Computed values

formula; symmetry; system; theory; remark; result; measured
LuMn2Sn2; I4/mmm; -1.5% biaxial strain in the (100) plane; GGA-PBEsol; not the ground state; "unit-cell parameter c 11.47 Å; ρ 8.678 g/cc; average nearest-neighbour interatomic distance 2.710 Å; smallest first-neighbour distance of tin 2.574 Å; distance from tin to the furthest atom in its first coordination sphere 2.720 Å; ε_zz (z normal to the (100) plane) 2.119 %"; -
Zn5Zr4Hf; P4/mmm; +1.6% uniaxial deformation along [100]; r²SCAN; -; "unit-cell parameter c 16.48 Å; ρ 7.912 g/cc; average nearest-neighbour interatomic distance 2.867 Å; smallest first-neighbour distance of zinc 2.840 Å; distance from zinc to the furthest atom in its first coordination sphere 3.367 Å; average transverse strain -0.635 %"; -
SnGeSi6; I-4; (100) plane strained biaxially by +1.2%; HSE; -; "unit-cell parameter c 11.31 Å; ρ 3.360 g/cc; average nearest-neighbour interatomic distance 2.400 Å; smallest first-neighbour distance of tin 2.571 Å; distance from tin to the furthest atom in its first coordination sphere 2.571 Å; ε_zz (z normal to the (100) plane) -0.910 %"; -
Si5GeSn4; R3m; (10-10) plane strained biaxially by +1%; r²SCAN; -; "unit-cell parameter c 51.73 Å; ρ 4.337 g/cc; average nearest-neighbour interatomic distance 2.462 Å; smallest first-neighbour distance of tin 2.584 Å; distance from tin to the furthest atom in its first coordination sphere 2.858 Å; ε_zz (z normal to the (10-10) plane) -0.536 %"; -
CdBaAsF; P4/nmm; -; r²SCAN; doubtful; unit-cell parameter c 9.577 Å; c = 9.547 Å (powder)
SiO2; P21/c; -2% biaxial strain in the (001) plane; GGA-PBEsol; doubtful; "unit-cell parameter c 17.61 Å; ε_zz (z normal to the (001) plane) 0.663 %"; -
Ni6SiGe; P4/mmm; -1% uniaxial strain along [100]; r²SCAN; -; "unit-cell parameter c 7.025 Å; ρ 8.795 g/cc; average nearest-neighbour interatomic distance 2.442 Å; smallest first-neighbour distance of silicon 2.432 Å; distance from silicon to the furthest atom in its first coordination sphere 2.467 Å; average transverse strain 0.351 %"; -
aluminum diboride; P6/mmm; +2% uniaxial deformation along [11-20]; r²SCAN; doubtful: the k-mesh, or the interpolation on it, may be too coarse; "unit-cell parameter c 3.269 Å; smallest first-neighbour distance of aluminum 2.374 Å; average transverse strain -0.128 %"; unstrained AlB2 (P6/mmm): a = 3.004, c = 3.252 Å (polycrystal, 295 K, X-ray diffraction)
GaSrSiH; P3m1; (10-10) plane strained biaxially by -1.2%; HSE; -; "unit-cell parameter c 4.924 Å; ρ 4.200 g/cc; ε_zz (z normal to the (10-10) plane) 0.512 %"; unstrained GaSrSiH (P3m1): a = 4.188, c = 5.003 Å (diffraction)
ditantalum silicide; I4/mcm; +1.6% uniaxial deformation along [100]; r²SCAN; -; "unit-cell parameter c 5.026 Å; ρ 13.40 g/cc; average nearest-neighbour interatomic distance 2.595 Å; smallest first-neighbour distance of tantalum 2.636 Å; distance from tantalum to the furthest atom in its first coordination sphere 3.316 Å; average transverse strain -0.495 %"; unstrained Ta2Si (tetragonal, I4/mcm): c = 5.039 Å, density 13.54 g/cm³ (X-ray density)
ScMnFe2C; P4/mmm; -; GGA-PBEsol; -; "unit-cell parameter c 3.819 Å; ρ 6.643 g/cc; average nearest-neighbour interatomic distance 2.069 Å"; -
SbS; P-3m1; -; r²SCAN+D3(BJ); doubtful; unit-cell parameter c 22.66 Å; -
ZnTa2O6; P42/mnm; +1% biaxial strain in the (100) plane; r²SCAN; -; "unit-cell parameter c 9.301 Å; ρ 8.315 g/cc; average nearest-neighbour interatomic distance 2.001 Å; smallest first-neighbour distance of oxygen 1.985 Å; distance from oxygen to the furthest atom in its first coordination sphere 2.147 Å; ε_zz (z normal to the (100) plane) -1.222 %"; -
PtRbCsH4; I-4m2; -1% uniaxial deformation along [100]; HSE; -; "unit-cell parameter c 8.459 Å; ρ 4.286 g/cc; average nearest-neighbour interatomic distance 2.059 Å; smallest first-neighbour distance of cesium 3.086 Å; distance from cesium to the furthest atom in its first coordination sphere 3.092 Å; average transverse strain 0.327 %"; -
CZTS; I-4; -3.6% uniaxial deformation along [110]; HSE; -; "unit-cell parameter c 11.11 Å; ρ 4.590 g/cc; average nearest-neighbour interatomic distance 2.331 Å; smallest first-neighbour distance of zinc 2.340 Å; distance from zinc to the furthest atom in its first coordination sphere 2.347 Å; average transverse strain 1.097 %"; unstrained Cu2ZnSnS4 (kesterite, I-4): a = 5.434, c = 10.868 Å (powder, X-ray diffraction), density 4.6 g/cm³ (X-ray density from cell and atomic weights, approximate)
ilmenite-type zinc metasilicate; -; (10-10) plane strained biaxially by -1%; HSE; -; "unit-cell parameter c 13.69 Å; ρ 5.289 g/cc; average nearest-neighbour interatomic distance 1.804 Å; smallest first-neighbour distance of zinc 1.966 Å; distance from zinc to the furthest atom in its first coordination sphere 1.979 Å; ε_zz (z normal to the (10-10) plane) 0.659 %"; unstrained ZnSiO3 (ilmenite, R-3): a = 4.746, c = 13.757 Å, density 5.253 g/cm³ (X-ray density, powder X-ray diffraction)
TaAg2LiSe4; I-4; -1.5% uniaxial deformation along [100]; HSE; -; "unit-cell parameter c 11.75 Å; ρ 5.678 g/cc; average nearest-neighbour interatomic distance 2.491 Å; smallest first-neighbour distance of lithium 2.558 Å; distance from lithium to the furthest atom in its first coordination sphere 2.560 Å; average transverse strain 0.604 %"; -
B5P2Bi2Sb; R3m; (11-20) plane strained biaxially by -2.4%; r²SCAN; -; "unit-cell parameter c 43.07 Å; ρ 6.905 g/cc; average nearest-neighbour interatomic distance 2.058 Å; smallest first-neighbour distance of bismuth 2.232 Å; distance from bismuth to the furthest atom in its first coordination sphere 2.335 Å; ε_zz (z normal to the (11-20) plane) 1.044 %"; -
CdMgS2; P3m1; (10-10) plane strained biaxially by -1%; HSE; -; "unit-cell parameter c 6.559 Å; ρ 3.494 g/cc; average nearest-neighbour interatomic distance 2.470 Å; smallest first-neighbour distance of magnesium 2.445 Å; distance from magnesium to the furthest atom in its first coordination sphere 2.474 Å; ε_zz (z normal to the (10-10) plane) 1.054 %"; -
TaAg3SSe3; R3m; (11-20) plane strained biaxially by -1%; HSE; -; "unit-cell parameter c 10.98 Å; ρ 5.310 g/cc; average nearest-neighbour interatomic distance 2.452 Å; smallest first-neighbour distance of selenium 2.455 Å; distance from selenium to the furthest atom in its first coordination sphere 2.656 Å; ε_zz (z normal to the (11-20) plane) 0.763 %"; -
PbSiGe6; I-4; (110) plane strained biaxially by -2.25%; r²SCAN; -; "unit-cell parameter c 11.33 Å; ρ 5.924 g/cc; average nearest-neighbour interatomic distance 2.439 Å; smallest first-neighbour distance of germanium 2.393 Å; distance from germanium to the furthest atom in its first coordination sphere 2.656 Å; ε_zz (z normal to the (110) plane) 1.164 %"; -
Li2EuGeS4; I-42m; +0.75% biaxial strain in the (100) plane; GGA-PBEsol; -; "unit-cell parameter c 7.504 Å; ρ 3.844 g/cc; average nearest-neighbour interatomic distance 2.375 Å; smallest first-neighbour distance of sulfur 2.227 Å; distance from sulfur to the furthest atom in its first coordination sphere 2.432 Å; ε_zz (z normal to the (100) plane) -0.439 %"; unstrained Li2EuGeS4 (tetragonal, I-42m): a = 6.545, c = 7.696 Å (173 K), density 3.694 g/cm³ (173 K, calculated from X-ray cell)
Si9C7; P3m1; -; r²SCAN+rVV10; doubtful: the cell's symmetry or starting geometry may have kept it from a lower structure; "unit-cell parameter c 26.23 Å; ρ 3.099 g/cc"; -
Ba2TcSe4; I4/mmm; -1.2% biaxial strain in the (100) plane; r²SCAN; -; "unit-cell parameter c 16.57 Å; ρ 5.882 g/cc; average nearest-neighbour interatomic distance 2.709 Å; smallest first-neighbour distance of technetium 2.394 Å; distance from technetium to the furthest atom in its first coordination sphere 2.694 Å; ε_zz (z normal to the (100) plane) 1.098 %"; -